First-principles data

formula; space group; system; experiment; method; remark; result
VCr2; I4/mmm; -; -; GGA-PBEsol; -; "electronic DOS in a window of about ±0.2 eV centered on the Fermi energy 0.491 states/eV per atom; mean Fermi speed 5.505 10⁵ m/s"
Ti5Sb3; I4/mcm; -; -; GGA-PBEsol; without LO-TO splitting; highest-frequency Γ mode without LO–TO splitting 303 cm^-1
CsTiO6I; P312; neutral point defect O_i, 27-atom cell, μi = μi(pure element); -; SevenNet-l3i5 (machine-learned potential); -; defect formation energy 1.15 eV
RhCo (001); C2/m; 8.6 Å slab; -; r²SCAN; -; magnetic moment per atom 1.57 μB per atom
Ca4GeTe5; I4; -; -; HSE06; -; "calculated density 4.559 g/cc; mean nearest-neighbour distance 3.047 Å; unit-cell edge length a 9.996 Å; c lattice constant 6.350 Å; mean nearest-neighbour distance of Te 3.016 Å"
Fe2Pd6Ag; -; (001) film, about 8 Å thick (on the ordered crystal's own axes); -; HSE12s; -; "electronic DOS in a window of about ±0.2 eV centered on the Fermi energy 0.268 states/eV per atom; spin polarisation in the vicinity of the Fermi level -18.75 %; maximum site-projected spin moment 3.672 μB"
Pd6CuZn2; Fmmm; neutral point defect Cu_Pd (next to 2 Cu, 8 Pd and 2 Zn), 27-atom cell, μi = μi(pure element); -; r²SCAN; -; defect formation energy 0.13 eV
Ba2Pt5Au5; Pmmm; point defect Hg_Au (next to 2 Au and 4 Pt), 20% Hg doping; -; r2SCAN+SOC; -; electronic DOS in a window of about ±0.4 eV centered on the Fermi energy 0.412 states/eV per atom
HfTiMoNi; P4mm; (110) surface, 4.5 Å film; -; optPBE-vdW; -; E_vac − EF 4.33 eV
TiV2 (10-10); P6_3/mmc; 8.7 Å slab; -; HSE06; -; E_vac − EF 3.99 eV
Ir3Si; I4/mcm; point defect Bi_Si, 25% Bi doping; -; r2SCAN+rVV10; doubtful: the average over energy may be far from the value at the Fermi level itself, and can even change the other way; electronic DOS in a window of about ±0.4 eV centered on the Fermi energy 0.534 states/eV per atom
Hf3ZrZn2In5; Pm; -; -; GGA-PBEsol; -; cell volume per atom 20.0 Å³/atom
SrSc2In3; P4/mmm; neutral point defect V_Sc, supercell of 24 atoms; -; OFR2; -; electronic DOS in a window of about ±0.4 eV centered on the Fermi energy 0.660 states/eV per atom
FeGa4Al; I4/mcm; -; -; PET-OMat-S (machine-learned potential); -; ΔEf -0.14 eV per atom
ScRu4Sn3 (100); I4/mmm; 4.5 Å slab; -; GGA-PBEsol; -; electronic DOS in a window of about ±0.2 eV centered on the Fermi energy 1.649 states/eV per atom
RbScGaF7; Amm2; -; -; GGA-PBEsol; -; bulk modulus B0 87 GPa
WCo (10-10); P6_3/mmc; 8.3 Å slab; -; SevenNet-0 (machine-learned potential); -; γ_surf 3.22 J/m2
Sr5Se4Te; I4/m; (001) surface, 12.6 Å film; -; BEEF-vdW; doubtful: it includes the strain energy of another functional's geometry; γ_surf 0.38 J/m2
SrNi2Si2; I4/mmm; neutral point defect V_Sr, supercell of 25 atoms; -; r²SCAN; -; "avg. 1NN radial relaxation around the defect (+ outward, − inward) 0.002 Å; maximum host-atom displacement Δr_max 0.162 Å"
elpasolite Rb2NaCrF6 (110); -; 8.9 Å slab; -; HISS; -; maximum site-projected spin moment 2.588 μB
Mg6BiSbN; F-43m; -; -; r²SCAN; -; cell volume per atom 19.8 Å³/atom
In3GaP2Sb2; Pm; -; -; r2SCAN+rVV10+SOC; -; electronic DOS in a window of about ±0.4 eV centered on the Fermi energy 0.078 states/eV per atom
pyrite-type IrO2; -; -; IrO2 (P42/mnm): volume = 10.68 Å³/atom (diffraction); MACE-MPA-0 (machine-learned potential); -; cell volume per atom 10.2 Å³/atom
Ni3Al (001); Pmmn; 8.6 Å slab; -; LDA; -; electronic DOS in a window of about ±0.2 eV centered on the Fermi energy 1.290 states/eV per atom